Simulation summary

B3LYP predicts that Sc2TaVO8 (I-4) (under biaxial strain of -1% in the (001) plane) has a calculated Eg^dir of 4.393 eV.

HSE06@PBE gives PbZn5S2Se4 (Cm) a calculated Eg^dir of 2.589 eV.

HSE06@PBE predicts that Cs4RhAuC4 (P-3m1) has a calculated Eg^dir of 1.603 eV.

GW (G0W0 from PBEsol) predicts that ordered Al0.5In0.5N (R-3m) (+0.75% uniaxial strain parallel to [0001]) has a calculated Eg^dir of 3.475 eV. As measured, Al0.5In0.5N (alloy, wurtzite, P63mc) has an optical gap of 2.56 eV (film, sputtered on sapphire, degenerate n-type 10^20-10^21 cm-3, Burstein-Moss shifted).

revPBE gives zirconium silicate (C2) (with the lattice vectors of GeSiO4) a calculated Eg^dir of 5.358 eV.

GFN1-xTB (tight binding) predicts that ordered Ge0.25Si0.75 (Fmm2) (uniaxially strained by -1.5% along [001], zero transverse strain) (remark: doubtful: the gap is so narrow that the bands may be crossed or inverted) has a calculated Eg^dir of 0.285 eV.

HSE06+D3(BJ) gives ordered Rb0.5K0.5AlF4 (Cmmm) a calculated Eg^dir of 9.540 eV.

LDA gives TiRuO3 (R3c) a calculated Eg^dir of 0.426 eV.

PBE0 gives ordered Ba0.5Sr0.5TiO3 (P4mm) (under biaxial strain of -1.5% in the (001) plane) a calculated Eg^dir of 4.652 eV. In experiments on Ba0.5Sr0.5TiO3 (alloy, Pm-3m), the smallest direct gap is 3.96 eV (film, optical transmittance).

PBE gives InGaP2 (P3m1) (-2% uniaxial strain along [1-100]) a calculated Eg^dir of 0.520 eV. Experimentally, unstrained Ga0.5In0.5P (alloy, F-43m) has a band gap of 1.9 eV (298 K, direct, disordered, lattice-matched to GaAs, spectroscopic ellipsometry).

PBE predicts that HfZrO4 (Cmmm) has a calculated Eg^dir of 3.707 eV.

LAK predicts that ordered Ba0.5Ca0.5HfO3 (Pm) (+2.25% uniaxial strain parallel to [010]) has a calculated Eg^dir of 4.555 eV.

HSE06 predicts that ordered SrZr0.5Ti0.5O3 (Fm-3m) has a calculated Eg^dir of 4.013 eV.

LDA gives MgCd5S6 (P31m) a calculated Eg^dir of 1.210 eV.

rSCAN gives ScAlP2 (R3m) a calculated Eg^dir of 2.155 eV.

PBE gives GeBiSb3Te7 (P3m1) (under biaxial strain of -2.4% in the (0001) plane) (remark: doubtful: the gap is so narrow that the bands may be crossed or inverted) a calculated Eg^dir of 0.308 eV.

PBEsol predicts that AlNO4 (P3121) (+1.5% shear, axes [0001] and [1-100]) has a calculated Eg^dir of 5.663 eV.

PBEsol predicts that wurtzite boron nitride has a calculated Eg^dir of 8.138 eV. In the lab, BN (hexagonal (layered), P63/mmc) shows a smallest direct gap of 6.42 eV (film, 300 K, photocurrent excitation spectroscopy).

GW (G0W0 from PBE) gives ZrPtS4 (P2/m) a calculated Eg^dir of 1.641 eV.

PBEsol0 gives CuAsCl4 (C2/m) (with the lattice vectors of CuSbCl4) a calculated Eg^dir of 2.170 eV.

PBE0 gives W3TeO12 (Pmm2) a calculated Eg^dir of 3.435 eV.

rVV10 gives ordered Sn0.5Ge0.5Sb2Te4 (R-3m) a calculated Eg^dir of 0.193 eV.

HSE06@PBE predicts that lanthanum lutetium oxide (P3m1) (-0.75% uniaxial strain parallel to [11-20]) (remark: doubtful: the k-points may have missed a band edge, or a crossing of bands) has a calculated Eg^dir of 6.347 eV. Experiment gives LaLuO3 (Pnma) an optical gap of 5.6 eV (at an unstated temperature, on a single crystal).

HSE06 predicts that Sr3HfTiO7 (I4mm) has a calculated Eg^dir of 3.668 eV.